cubic ZnBa2TeO6 [Fm-3m, No. 225] / DFT (PBEsol) (remark: doubtful) / ⟨ε_∞⟩ 5.043 / long-wavelength refractive index n_∞ averaged over polarisation directions 2.246
InP / DFT-LDA (remark: doubtful) / ⟨ε_∞⟩ 12.20 / long-wavelength refractive index n_∞ averaged over polarisation directions 3.493 [experiment: electronic permittivity 9.61 (300 K), refractive index 3.41 (at the band-gap energy)]
β-SiC / r2SCAN meta-GGA / ⟨ε_∞⟩ 6.518 / long-wavelength refractive index n_∞ averaged over polarisation directions 2.553 / birefringence Δn (n_e − n_o) 0.000 [experiment: electronic permittivity 6.52 (3C), refractive index 2.6 (zincblende); SiC (6-layer polytype, P63mc): size of the birefringence 0.043 (at 589 nm, Thibault's sodium-light value)]
orthorhombic AlInPAs [Pmm2, No. 25], +1% uniaxial strain along [001], other dimensions held / DFT (PBEsol) (remark: doubtful) / ⟨ε_∞⟩ 10.76 / long-wavelength refractive index n_∞ averaged over polarisation directions 3.281